K2NaSbO4 (I-4), (100) surface, 9.2 Å film by PBEsol → ionization energy 6.1 eV
rhombohedral Cd4NaAs3(11-20) surface (R-3m), 8.9 Å thick by HSE06 → ionization energy 4.7 eV
rhombohedral Zn2Be2MgS5(11-20) surface (R3m), 7.3 Å thick by N12-SX → ionization energy 6.8 eV
tetragonal IrCs2Cl4Br2(100) surface (I4/mmm), 3.7 Å thick by HSE06 (remark: doubtful: the cells may be in different spin or electronic states, so their differences needn't come from the stated change) → ionization energy 6.9 eV
α-HGaO2(010) surface (Pnma), 7.4 Å thick by r2SCAN+D3(BJ) → ionization energy 6.9 eV
triclinic In2SiS2Se (P-1), two-dimensional crystal, 2-layer slab by rVV10 → ionization energy 4.9 eV
Rb2KOCl (Cmcm), (110) surface, 15.8 Å film by optPBE-vdW → ionization energy 2.4 eV
orthorhombic CdPb3SeTe3(010) surface (Amm2), 8.8 Å thick by r2SCAN → ionization energy 4.9 eV
trigonal ordered In0.75Ga0.25As(11-20) surface (P3m1), 4.2 Å thick by r2SCAN+D4 → ionization energy 5.6 eV
Na2CN2 (C2/m), (100) surface, 11.8 Å film by PBEsol → ionization energy 4.1 eV
2H-WS2 (P63/mmc), sheet, 3 layers by LDA → ionization energy 5.1 eV; vs expt.: WS2 (R3m): ionisation energy 5.74 eV (film, 1 layer)
InGa5Te4S2 (Cm), sheet, 3 layers by BEEF-vdW (remark: doubtful) → ionization energy 5.5 eV
Cu2SiS3 (Cmc21), (100) surface, 5.4 Å film by LDA → ionization energy 5.4 eV
CdI2-type VBr2 (P-3m1), two-dimensional crystal, 2-layer slab by HSE06+D3 (remark: not the ground state) → ionization energy 6.3 eV
monoclinic Cu2SiSe3(010) surface (Cc), 17.4 Å thick by HSE06 → ionization energy 5.7 eV
ZrMo2Se4Te2 (Cm), sheet, 1 layer by r2SCAN+D3(BJ) (remark: doubtful) → ionization energy 5.1 eV
ZrS2 (R-3m), sheet, 1 layer by rVV10 → ionization energy 6.6 eV; vs expt.: ZrS2 (P-3m1): ionisation energy 6.9 eV (single crystal, (001) face, photoemission threshold)
trigonal Sn3Pb3S2Se4(10-10) surface (P-3m1), 7.3 Å thick by HISS → ionization energy 5.4 eV
orthorhombic Tl4CsI5(001) surface (Immm), 12.5 Å thick by HSE06 → ionization energy 5.7 eV
tetragonal RhCs2F4Cl2(100) surface (I4/mmm), 13.8 Å thick by HSE03 → ionization energy 7.4 eV
tetragonal PbCaBa(101) surface (P4/nmm), 4.4 Å thick by r2SCAN → ionization energy 2.5 eV
orthorhombic BiSbS2I2 (Pmn2_1), two-dimensional crystal, 2-layer slab by HSE06@PBE → ionization energy 6.1 eV
Ge2PtS2Te2, V_Pt× in a sheet, 35 atoms/cell by PBEsol → ionization energy 5.8 eV
Mg2Cd2S3Te (P3m1), (11-20) surface, 10.5 Å film by PBEsol → ionization energy 5.4 eV